Computed values

Compound & Symmetry & Case & Theory & Remark & Result & measured \\
\hline
Sn$_{3}$SiGe$_{4}$ & P$\bar{4}$3m & substitutional B on the Sn site, 1 in 12 & DFT-LDA & doubtful: it includes the strain energy of another functional's geometry & substitutional energy 1.05 eV & - \\
SrAg$_{2}$(110) surface & Imma & 10.1 Å film & DFT (PBE) & doubtful: it includes the strain energy of another functional's geometry & surface energy γ 0.88 J/m^2 & - \\
SrTiO$_{2}$Se & P4mm & neutral vacancy on the Se sublattice, 30-atom cell & DFT (PBEsol) & doubtful & total magnetization of the cell 0.369 μ_B; maximum site-projected spin moment 0.283 μ_B & - \\
WMoSTe3 & P3m1 & Ta substituting for Mo, 1 in 4 & r²SCAN0 & doubtful & total magnetization of the cell 0.500 μ_B; maximum site-projected spin moment 0.109 μ_B & - \\
rutile TiO2 & P42/mnm & (101) surface, 9.9 Å film & DFT-LDA & doubtful: it includes the strain energy of another functional's geometry & surface energy γ 1.36 J/m^2 & TiO2 (rutile, P42/mnm): mean surface energy 2.2 J/m² (anhydrous surface) \\
HfTiSi$_{4}$ & F222 & - & DFT (PBE) & - & cell length a 4.946 Å; unit cell dimension b 8.478 Å; lattice parameter c 8.772 Å & - \\
PbSnO$_{2}$ & P4/nmm & - & PBE+D3(BJ) & - & calculated VBM–CBM gap 0.53 eV & - \\
tungsten(IV) sulfide & P6$_{3}$/mmc & sheet, 3 layers & DFT-LDA & - & electron affinity (EA) 4.38 eV & WS2 (R3m): electron affinity 3.62 eV (film, 1 layer, inverse photoemission with UPS) \\
B2 AlPt(110) surface & - & 13.0 Å film & DFT (PBEsol) & - & surface energy γ 1.18 J/m^2 & - \\
Al$_{5}$In$_{3}$N$_{4}$P$_{4}$ & Cm & - & DFT (PBE) & - & density ρ 4.048 g/cm^3; mean nearest-neighbour distance 2.109 Å; cell length a 12.09 Å; unit cell dimension b 7.087 Å; lattice parameter c 8.646 Å; β (conventional cell) 133.1 degrees & - \\
ThAg$_{2}$ & P6/mmm & - & DFT (r2SCAN) & - & average volume per atom 22.9 A^3/atom & volume 22.65 Å³/atom (diffraction) \\
MgCd$_{3}$S$_{2}$Se$_{2}$(010) surface & Cm & 6.3 Å film & DFT (PBEsol) & - & calculated smallest direct gap 1.875 eV & - \\
face-centered cubic palladium(001) surface & - & 5.9 Å film & DFT (PBE) & - & surface energy γ 1.52 J/m^2 & Pd (fcc, Fm-3m): mean surface energy 2.1 J/m² \\
indium monophosphide & - & (110) film, about 8 Å thick, with N for the outermost P & HSE06@PBE & - & calculated smallest direct gap 0.403 eV & - \\
RuCoNi(11$\bar{2}$0) surface & P3m1 & 3.8 Å film & DFT (PBEsol) & - & calculated VBM–CBM gap 0.00 eV & - \\
Zr$_{4}$CN$_{3}$ & Pm$\bar{3}$m & - & PET-OMat-S (machine-learned potential) & - & mixing energy relative to ZrN and ZrC in the Fm$\bar{3}$m structure -33.49 meV per atom & - \\
LuGa3 & Pm-3m & (111) surface, 7.3 Å film & DFT (PBE) & - & DOS within ~0.2 eV of E$_{F}$ 0.526 states/eV per atom & - \\
Ge$_{3}$Si$_{3}$N$_{8}$ & Cc & substitutional Al on the Ge site (site 1 of 3), 1 in 6 & DFT (r2SCAN) & doubtful: it includes the strain energy of another functional's geometry & substitutional energy -1.17 eV & - \\
orthorhombic tridymite (silicon(IV) oxide) & C222$_{1}$ & (110)-oriented surface, 13.2 Å film & PBE+D3(BJ) & - & E$_{vac}$ − E$_{VBM}$ 6.53 eV & SiO2 (amorphous): ionisation energy 9.4 eV \\
α-wolfram & - & - & DFT-LDA & - & DOS within ~0.4 eV of E$_{F}$ 0.482 states/eV per atom; intraband plasma frequency ω$_{p}$ (isotropic average) 8.148 eV; ρ × λ (directional average) 7.479 10⁻¹⁶ Ω m² & plasma energy 6.4 eV; W (Im-3m): product of resistivity and mean free path 10.1 10⁻¹⁶ Ω m² (film, by Fuchs' model, Fuchs-Sondheimer fit of resistivity against thickness) \\
tetragonal potassium antimony hexafluoride & P4$_{2}$/mcm & - & DFT (PBEsol) & - & density ρ 3.392 g/cm^3; mean nearest-neighbour distance 1.987 Å; cell length a 5.233 Å; Sb–neighbour distance averaged over the 6 closest atoms 1.898 Å & a = 5.16, c = 10.07 Å (single crystal, single-crystal X-ray diffraction); KSbF6 (cubic, Ia-3): density 3.457 g/cm³ \\
β-NaFeO2-type zinc germanium dinitride(100) surface & - & 8.2 Å film & DFT-LDA & - & E$_{vac}$ − E$_{VBM}$ 5.91 eV & - \\
MgZnCdO$_{3}$ & Cm & - & SevenNet-l3i5 (machine-learned potential) & - & incompressibility 110 GPa & - \\
CdZnSeTe & R3m & - & PET-OMat-S (machine-learned potential) & - & heat of formation -0.56 eV per atom & - \\